Simulation summary

When monoclinic Mo2ZrO8 [C2/c] (ε = +2% along [100], all other strain components zero) is calculated with PBEsol (remark: without LO-TO splitting), the highest-frequency Γ mode without LO–TO splitting is 1000 cm^-1.
When ordered ZnCuAs0.75P0.25 [I4mm] is calculated with PET-OMAD-S (machine-learned potential) (remark: without LO-TO splitting), the highest-frequency Γ mode without LO–TO splitting is 317 cm^-1.
When CuBa2S3 [Immm] is calculated with HSE12 (remark: without LO-TO splitting), the highest-frequency Γ mode without LO–TO splitting is 296 cm^-1.
When Sn2Al3RhY3 [P-62m] is calculated with PBEsol (remark: without LO-TO splitting), the highest-frequency Γ mode without LO–TO splitting is 336 cm^-1.
When NiCo2W [P4/mmm] (constrained to the TiCo2Ni lattice) is calculated with MACE-MPA-0 (machine-learned potential) (remark: without LO-TO splitting), the highest-frequency Γ mode without LO–TO splitting is 250 cm^-1.
When NbAs [I41md] (-1% biaxial strain parallel to (110)) is calculated with r²SCAN (remark: without LO-TO splitting), the highest-frequency Γ mode without LO–TO splitting is 274 cm^-1. Measurements on NbAs (I41md) find a highest zone-centre phonon of 268 cm⁻¹ (at room temperature, by Raman spectroscopy, on a single crystal).
We ran r²SCAN+rVV10 on CdTlFCl2 [P21/m] (remark: without LO-TO splitting) and found that its highest-frequency Γ mode without LO–TO splitting is 352 cm^-1.
When ZnCuAgGeS4 [I-4] is calculated with LDA (remark: without LO-TO splitting), the highest-frequency Γ mode without LO–TO splitting is 369 cm^-1.
When Ga2Pd2LuBa [P-3m1] is calculated with PBEsol (remark: without LO-TO splitting), the highest-frequency Γ mode without LO–TO splitting is 186 cm^-1.
When cubic WCaBa2O6 is calculated with PBEsol+D3(BJ) (remark: without LO-TO splitting), the highest-frequency Γ mode without LO–TO splitting is 852 cm^-1. Experiment gives it a highest zone-centre phonon of 838 cm⁻¹ (powder, Raman).
We ran PBEsol on ZnPb4S5 [I4] (remark: without LO-TO splitting) and found that its highest-frequency Γ mode without LO–TO splitting is 239 cm^-1.
We ran PET-OMat-S (machine-learned potential) on Hg4Mg3Se2Te5 [R3m] (remark: without LO-TO splitting) and found that its highest-frequency Γ mode without LO–TO splitting is 280 cm^-1.
We ran AM05 on Ca2SF2 [P-3m1] (remark: without LO-TO splitting) and found that its highest-frequency Γ mode without LO–TO splitting is 325 cm^-1.
We ran PBEsol on PdRb2F3Cl [Amm2] (constrained to the K2PdF3Cl lattice) (remark: without LO-TO splitting) and found that its highest-frequency Γ mode without LO–TO splitting is 526 cm^-1.
We ran r²SCAN on Ga2CdS4 [I-4] (constrained to the CoGa2S4 lattice) (remark: without LO-TO splitting) and found that its highest-frequency Γ mode without LO–TO splitting is 402 cm^-1. When unstrained Ga2CdS4 (I-4) is measured, the highest zone-centre phonon is 363 cm⁻¹ (single crystal, room-temperature Raman).
We ran LDA on Cu3AsSe4 [P-43m] (pressurized to 0.5 GPa) (remark: without LO-TO splitting) and found that its highest-frequency Γ mode without LO–TO splitting is 233 cm^-1.